Computed values

In the lab, Sn2P2S6 (Pc) shows a volume of 22.86 Å³/atom (diffraction). Within LDA, Sn2P2S6 (tin thiohypodiphosphate) (space group Pc) is found to have a volume of 21.1 A^3/atom.